Computed values

1. ZnTa2O6 (P42/mnm): r2SCAN+D4 length of lattice vector a 4.729 Å, lattice parameter c 9.179 Å
2. KTP-type rubidium titanyl arsenate: HSE06 length of lattice vector a 13.295 Å, unit cell dimension b 6.699 Å, lattice parameter c 10.769 Å; vs experimental value: a = 13.218, b = 6.65, c = 10.761 Å (10 K, diffraction, on the paper's own axes)